Simulation summary

When LiMgFeO3 (space group Imm2, No. 44) is calculated with rigid-ion Morse (force field), the bulk modulus is 183 GPa.
We ran PET-MAD-S 1.6+D3(BJ) (machine-learned potential) on AgHgPS4 (space group I-4, No. 82) and found that its bulk modulus is 34 GPa.
When NbSe (space group P6_3/mmc, No. 194) is calculated with DFT-r2SCAN, the bulk modulus is 156 GPa.
We ran DFT-HSE06 on BaZrN2 (space group R-3m, No. 166) and found that its bulk modulus is 152 GPa.
When VC (space group P-6m2, No. 187) is calculated with DFT-r2SCAN, the bulk modulus is 288 GPa.
We ran PET-OMat-S (machine-learned potential) on CaPt2ZnGe (space group P4/nmm) and found that its bulk modulus is 102 GPa.
We ran SevenNet-0 (machine-learned potential) on CrPt2 (space group Cmcm, No. 63) and found that its bulk modulus is 219 GPa.
When Sr2LaTaO6 (space group R-3, No. 148) (lattice parameters set to Ba2LaTaO6 values) is calculated with MACE-MPA-0 (machine-learned potential), the bulk modulus is 89 GPa.
When WPtGe (space group Pnma) is calculated with DFT-PBEsol, the bulk modulus is 248 GPa.
We ran PET-OMat-S (machine-learned potential) on RbErS2 (space group P6_3/mmc, No. 194) and found that its bulk modulus is 43 GPa.
We ran MACE-MPA-0 (machine-learned potential) on CsTmO2 (space group R-3m, No. 166) and found that its bulk modulus is 81 GPa.
We ran MACE-MPA-0 (machine-learned potential) on CaTl2Bi2 (space group P6_3/mmc, No. 194) and found that its bulk modulus is 20 GPa.
We ran DFT-PBEsol on Sc2Sn2O7 (space group C2/m, No. 12) and found that its bulk modulus is 116 GPa.
We ran BEEF-vdW on HfGeO4 (space group Cmmm, No. 65) and found that its bulk modulus is 203 GPa. Experimentally, HfGeO4 (I41/a) has a bulk modulus of 242 GPa (high-pressure angle-dispersive powder X-ray diffraction).
We ran DFT-PBEsol on CdHg2ZnTe4 (space group R3m, No. 160) and found that its bulk modulus is 43 GPa.
When Cs3MnCl5 (space group I4/mcm, No. 140) is calculated with DFT-HSE06, the bulk modulus is 11 GPa.
We ran DFT-r2SCAN on MnCN2 (space group P6_3/mmc, No. 194) (remark: not the ground state) and found that its bulk modulus is 106 GPa.
When Ti2Mn2Ir2GaAl (space group P-4m2) is calculated with DFT (LDA), the bulk modulus is 239 GPa.
We ran DFT-r2SCAN on Ag6Cu2Zn (space group Fmmm, No. 69) and found that its bulk modulus is 113 GPa.
When La4LuZr3Bi2Sb2 (space group C2) is calculated with PET-OMat-S (machine-learned potential), the bulk modulus is 64 GPa.
When Mg2Zn3Te2O3 (space group P1) is calculated with MACE-MPA-0 (machine-learned potential), the bulk modulus is 67 GPa.
When Ga5ScN6 (space group Pmm2, No. 25) (lattice parameters set to Ga5AlN6 values) is calculated with DFT-r2SCAN, the bulk modulus is 234 GPa.
When ReWS3Se (space group P3m1, No. 156) is calculated with r²SCAN+D3(BJ), the bulk modulus is 55 GPa.
We ran DFT-HSE06 on CaSF (space group C2/m) and found that its bulk modulus is 47 GPa.